Simulation summary

crystal  space group  system  functional  remark  result  experimental value
Cd4S3Te  Cm  -  HSE06 hybrid DFT  -  calculated band gap 1.29 eV  -
Ti4CoPd  Cmmm  -  PET-OMat-S (machine-learned potential)  -  shear modulus (Hill average) 56.43 GPa; Young's modulus (Hill average) 148.7 GPa; Poisson's ratio (Hill average) 0.318; longitudinal speed of sound in a polycrystal 5.711 km/s; transverse speed of sound in a polycrystal 2.952 km/s; elastic Debye temperature 396.8 K  -
CdPb2HgS3Se  Pm  -  SCAN0  -  calculated smallest direct gap 2.971 eV  -
ZrNbCO  P4/mmm  fixed ZrNbCN cell  r2SCAN meta-GGA  -  calculated band gap 0.00 eV  -
YAu2In  I4/mmm  -  DFT (PBEsol)  -  volume 20.4 Å³ per atom  YAu2In (Fm-3m): volume = 20.58 Å³/atom (diffraction)
Be3CdS3Se  R3m  fixed Be3ZnS3Se cell  r²SCAN+SOC  -  calculated band gap 1.16 eV  -
KYLuF7  Amm2  -  AM05  doubtful  hole mass (harmonic mean over directions) 6.114 m_e  -
TiRh4Zn2Mg  P4/mmm  -  r²SCAN+D3(BJ)  -  energy of formation -0.70 eV per atom  -
ScAl3N4  R3m  +1.5% isotropic strain within the (0001) plane  r²SCAN+D3(BJ)-ATM  -  lowest optical phonon at the zone centre (negative if imaginary) 105.6 cm⁻¹; mean electronic relative permittivity 4.930; long-wavelength refractive index (mean over directions) 2.220; birefringence (extraordinary less ordinary index) -0.060  -
Al3InS2Se4  P1  -  DFT (PBEsol)  -  volume 24.6 Å³ per atom  -
CaAg5  P6/mmm  -  PET-OMAD-S (machine-learned potential)  -  volume 20.1 Å³ per atom  -
TiV5Sn2  P-4m2  -  r2SCAN meta-GGA  -  density of states within about 0.2 eV of the Fermi level 1.425 states/eV per atom  -
Ga2AlB2Sb5  R3m  -  DFT (PBEsol)  -  lowest optical phonon at the zone centre (negative if imaginary) 34.06 cm⁻¹  -
3R-WS2  R3m  +2.4% uniaxial strain along [1-100], other dimensions held  DD-RSH-CAM  -  calculated band gap 1.44 eV  unstrained WS2 (3R, R3m): optical gap = 2.07 eV
TiCoIrAl  Pmmm  -  DFT-LDA  -  spin polarisation near the Fermi level 5.71 %  -
A15 niobium-germanium  -  +3% axial strain along [001] at fixed cross-section  r2SCAN meta-GGA  doubtful  energy relative to the unstrained cell 7.755 meV/atom  -
ZrTi3Te8  R-3m  -  OFR2  doubtful: it includes the strain energy of another functional's geometry  energy of formation -0.81 eV per atom  -
scandium phosphate  P21/c  -  r2SCAN meta-GGA  -  mean electron mass 1.49 electron masses  -
Mg3ZnO4  Pmm2  pressure: 16 GPa  PET-OMat-S (machine-learned potential)  -  volume 10.4 Å³ per atom  -
BaSr2CaTe4  Cmmm  -  r2SCAN meta-GGA  -  lattice constant a 9.501 Å; lattice constant b 13.43 Å; lattice constant c 4.745 Å; density 4.734 g/cm³; mean distance to the nearest neighbour 3.301 Å  -
Hf3TiC4  I4/mmm  -  DFT (PBEsol)  -  bulk modulus 250 GPa  -
La2InGaO6  R-3  -  RPA@r²SCAN  doubtful: the cell and its end members may not have kept one structure  energy of mixing from LaGaO3 and LaInO3 in the R-3c structure 10.02 meV/atom  -
Nb9Fe2Ru  C2/m  -  BEEF-vdW  -  density of states within about 0.4 eV of the Fermi level 0.848 states/eV per atom; energy of mixing from Nb3Ru and Nb3Fe in the P4/mmm structure 4.585 meV/atom  -
Ca2In3Sn  Cm  -  r2SCAN meta-GGA  -  density 5.432 g/cm³; mean distance to the nearest neighbour 3.063 Å; lattice constant a 11.70 Å; lattice constant b 4.747 Å; lattice constant c 7.613 Å; β of the conventional cell 128.2 °  -
cubic perovskite calcium zirconate  -  -  AFQMC  -  bulk modulus 168 GPa  CaZrO3 (Pnma): bulk modulus = 154 GPa (high-pressure diffraction)
CuAu-ordered copper aluminum diselenide  -  under uniaxial strain of -0.8% in the [110] direction  vdW-DF-cx  -  calculated band gap 1.09 eV  unstrained CuAlSe2 (I-42d): band gap = 2.6 eV
SrMgAgSn2  I-4m2  under uniaxial strain of -3% in the [001] direction  DFT (PBEsol)  doubtful  energy relative to the unstrained cell 6.020 meV/atom  -
MgAcSnBr  R-3m  -  vdW-DF2  without LO-TO splitting  top optical phonon 221 cm⁻¹  -
Y4CuZn  P4/mmm  -  r2SCAN meta-GGA  -  volume 25.9 Å³ per atom  -
Al2Ga3N5  Imm2  -  DFT (PBEsol)  without LO-TO splitting  top optical phonon 743 cm⁻¹  -
Cs3Rb5Te4  Pm  -  HSE06 hybrid DFT  doubtful: it includes the strain energy of another functional's geometry  energy of mixing from Cs2Te and Rb2Te in the Pnma structure 10.89 meV/atom  -
TiCu2Al3  Pm  -  WC  -  density of states within about 0.2 eV of the Fermi level 0.390 states/eV per atom  -